[DFT-PBE] La2UBi3 (C2/m): cell volume per atom = 35 Å³ per atom
[r2SCAN+U+rVV10] AgPdMoCl6 (P21212): formation energy = -0.9 eV/atom
[r2SCAN+rVV10] Pb3TiO5 (P1): net magnetic moment μ = 0.0 μB/atom
[DFT-r2SCAN] LuRuO4 (Pca21): largest site-resolved magnetic moment = 1.35 μB, μ0M = 0.00 T, magnetic energy difference ΔE = E_other − EFM (lowest-energy other order) = -86 meV per magnetic atom
[r2SCAN+rVV10] Sc₂CSe (P6₃/mmc, No. 194): mass per unit volume = 4.62 g cm⁻³, cohesive energy Ec = 6.13 eV/atom, DOS(EF) = 0.055 per eV per atom
[r2SCAN+rVV10] CdNaSb (F4̄3m, No. 216): mass per unit volume = 5.40 g cm⁻³, cohesive energy Ec = 2.12 eV/atom
[DFT-r2SCAN] Sr2PdH4 (Cmc21): formation energy = -0.5 eV/atom
[DFT-r2SCAN] Au₂AgCsTe₂ (C2/m, No. 12): mass per unit volume = 6.53 g cm⁻³, formation energy ΔEcp relative to the most competing phases = 17 meV per atom, cohesive energy Ec = 2.94 eV/atom
[DFT-HSE06] ZnLiPS₄ (I4₁, No. 80): calculated VBM–CBM gap = 3.0 eV [observed: ZnLiPS4 (I-4): band gap = 3.38 eV (powder, optical gap)]
[DFT-r2SCAN] GaTlRh₂ (P6₃/mmc, No. 194): net magnetic moment μ = 0.0 μB/atom
[DFT-r2SCAN] Al₂La₃ (P3̄m1, No. 164): formation energy = -0.2 eV/atom
[DFT-r2SCAN] Hg₄MgTbLi (P4/nmm, No. 129): formation energy = -0.4 eV/atom
[optB86b-vdW] SnO (P6₃cm, No. 185): cell volume per atom = 20 Å³ per atom [observed: SnO (P4/nmm): volume = 18.13 Å³/atom (296 K, diffraction)]
[r2SCAN+rVV10] EuCsCl₃ (Pnma, No. 62): mass per unit volume = 3.82 g cm⁻³, formation energy ΔEcp relative to the most competing phases = 4 meV per atom, cohesive energy Ec = 4.06 eV/atom
[r2SCAN+rVV10] Al₃GaTe₆ (P1, No. 1): net magnetic moment μ = 0.0 μB/atom
[DFT-HSE06] TaRb₂CsS₄ (P2₁3, No. 198): formation energy = -1.4 eV/atom
[r2SCAN+U] Mo₂Fe₂O₉ (R3̄, No. 148): formation energy = -1.7 eV/atom
[DFT-PBE] Cr3AsN (I4/mcm): cell volume per atom = 11 Å³ per atom [observed: volume = 11.59 Å³/atom (diffraction)]
[DFT-PBE] ScLiAsH (P6̄m2, No. 187): formation energy ΔEcp relative to the most competing phases = 131 meV per atom
[DFT-r2SCAN] LuLiGe (P6₃mc, No. 186): bulk elastic modulus = 70 GPa
[DFT-r2SCAN] LuNbO4 (P2/c): cell volume per atom = 12 Å³ per atom
[DFT-PBEsol] cubic perovskite CrSrO₃: formation energy = -2.5 eV/atom
[an optimally tuned hybrid with spin-orbit coupling] palmierite-type V₂Sr₃O₈: calculated VBM–CBM gap = 6.1 eV [observed: band gap = 3.75 eV (powder, UV-vis diffuse reflectance)]
[r2SCAN+rVV10] half-Heusler LuPtSb (F-43m): net magnetic moment μ = 0.0 μB/atom